PbZnSnSe4 (No. 82), ε_[001] = +2%, uniaxial; DFT-r2SCAN; unit-cell edge length a: 5.654 angstrom; lattice parameter c: 13.93 angstrom; crystal density: 5.275 g/cm^3; average nearest-neighbor distance: 2.565 angstrom; shortest bond length from Zn to its first coordination sphere: 2.487 angstrom; distance from zinc to the furthest atom in its first coordination sphere: 2.487 angstrom
Cu2O (cuprous oxide) (No. 224); PW91 (remark: without LO-TO splitting); maximum zone-center phonon frequency (no LO-TO splitting): 614 cm⁻¹ [experiment: highest zone-centre phonon = 605 cm⁻¹ (cuprite, single crystal, infrared reflectance with Kramers-Kronig transformation)]
HfPtSSe3 (Pm); DFT (LDA) (remark: doubtful: the gap is so narrow that the bands may be crossed or inverted); computed minimum direct band gap: 0.610 eV
ordered MoS1.5Te0.5 (No. 156), -3% biaxial strain parallel to (0001); PBE+D3(BJ); strain-induced change in total energy: 28.86 meV per atom; average in-plane stress (tensile positive): -8.473 GPa
ordered Mg0.75Zn0.25O (No. 123); DFT (LDA); average high-frequency dielectric constant: 3.708
ZrHfNbN3 (No. 44); DFT-PBEsol; volume: 11.2 Å³/atom
HfZrN2 (P-6m2); DFT-PBEsol; stiffness matrix element C33: 562.7 GPa; stiffness matrix element C44: 128.4 GPa; direction-averaged ω_p: 5.018 eV; Drude plasma frequency for light polarized in the basal plane: 3.532 eV; c-axis Drude plasma frequency: 7.113 eV; bulk resistivity × MFP, directional mean: 13.34 10⁻¹⁶ Ω m²
ReVS2Se2 (No. 187); optB88-vdW (remark: doubtful: it includes the strain energy of another functional's geometry); ΔE_f: -0.58 eV/atom
TiSiO4 (titanium orthosilicate) (No. 164); SevenNet-0 (machine-learned potential); volume: 20.6 Å³/atom
InHF2 (P4/mmm), -1.5% biaxial strain in the (001) plane; GW (G0W0 from PBE); computed minimum direct band gap: 4.725 eV
CrMoO6, freestanding sheet, ε_biax = +1% in plane; LDA+U (remark: doubtful); EA: 7.75 eV
FeCo6Pt7 (No. 123); vdW-DF-cx; computed band gap: 0.00 eV
CaZrO2I2 (No. 99); PBE+D3(BJ); electron effective mass: 0.79 m0
YZnSi (No. 189); PET-OMat-S (machine-learned potential) (remark: without LO-TO splitting); maximum zone-center phonon frequency (no LO-TO splitting): 295 cm⁻¹
β-chromium phosphate (No. 63), +1.5% biaxial strain parallel to (001); DFT-r2SCAN (remark: not the ground state); direction-averaged hole mass m_h (harmonic mean): 2.164 m0; largest on-site spin moment: 2.864 μB; strain-induced change in total energy: 4.216 meV per atom; average in-plane stress (tensile positive): 4.714 GPa [experiment: unstrained CrPO4 (β, CrVO4 type, Cmcm): ordered moment = 2.5 μB (for Cr, neutron diffraction)]
Mg3B2VO8 (No. 26); PBE+U; volume: 9.9 Å³/atom
CaTiCl5 (No. 15); DFT-PBE; volume: 25.5 Å³/atom
ZrWSn2Se4S4 (C2/m), -0.75% biaxial strain in the (100) plane; DFT (LDA); strain-induced change in total energy: 0.575 meV per atom; average in-plane stress (tensile positive): -0.547 GPa
ZrWC (No. 46); MS2; mean density of states in a window of roughly ±0.2 eV centred on E_F: 0.444 states/eV per atom
ZrRuN2 (No. 166), ε_[11-20] = +3%, uniaxial; DFT-PBEsol; computed minimum direct band gap: 0.725 eV
Ba2PbWO6 (I4/m); DFT-PBEsol; crystal density: 7.993 g/cm^3; average nearest-neighbor distance: 2.138 angstrom; unit-cell edge length a: 6.008 angstrom; lattice parameter c: 8.767 angstrom; average nearest-neighbor distance at the 6-coordinate Pb site: 2.462 angstrom
corundum-type gallium oxide; DFT-r2SCAN (remark: doubtful: it includes the strain energy of another functional's geometry); total energy with respect to the C2/m structure: 11.89 meV per atom
Lu2Ge2O5 (No. 164), under 8 GPa pressure; DFT-PBE; unit-cell edge length a: 3.350 angstrom; lattice parameter c: 12.18 angstrom; crystal density: 8.069 g/cm^3; average nearest-neighbor distance: 2.235 angstrom; shortest bond length from Ge to its first coordination sphere: 2.352 angstrom; distance from germanium to the furthest atom in its first coordination sphere: 2.377 angstrom
CuSe2O5 (C2/c), -1.5% biaxial strain in the (010) plane; rev-vdW-DF2 (remark: not the ground state; doubtful: the smearing may have much effect on the result); magnetic moment per atom: 0.12 μ_B/atom
TlAlSe2 (No. 140), +1.5% biaxial strain parallel to (100); DFT (LDA); strain-induced change in total energy: 2.687 meV per atom; average in-plane stress (tensile positive): 1.223 GPa
Al3P2As (No. 156); DFT (LDA) (remark: without LO-TO splitting); maximum zone-center phonon frequency (no LO-TO splitting): 442 cm⁻¹
willemite-II silicon nitride (No. 220); DFT-PBEsol; lowest zone-centre optic mode frequency (negative when imaginary): 272.7 cm⁻¹; average high-frequency dielectric constant: 4.735; directionally averaged long-wavelength refractive index: 2.176; birefringence n_∥ − n_⊥ relative to the optic axis: 0.000 [experiment: Si3N4 (amorphous): electronic permittivity = 3.8; Si3N4 (phase not stated): refractive index = 2 (at 500 nm)]
In3BN4 (No. 156); SCAN; electron effective mass: 0.07 m0
CuZnS2 (No. 12); DFT-PBEsol; mean density of states in a window of roughly ±0.2 eV centred on E_F: 0.323 states/eV per atom; average Fermi velocity: 5.849 10⁵ m/s
WMoGeSi3 (No. 38), ε_[010] = -2.25%, uniaxial; DFT-PBE; unit-cell edge length a: 4.615 angstrom; unit-cell edge length b: 4.496 angstrom; lattice parameter c: 8.001 angstrom; crystal density: 8.735 g/cm^3; average nearest-neighbor distance: 2.600 angstrom; shortest bond length from Ge to its first coordination sphere: 2.614 angstrom
HgMnSSe (No. 156); DFT-PBEsol (remark: not the ground state); ΔE_f: -0.22 eV/atom
WCrSi4 (No. 65), -0.8% biaxial strain parallel to (001); PET-OMAD-S (machine-learned potential); strain-induced change in total energy: 2.674 meV per atom; average in-plane stress (tensile positive): -4.363 GPa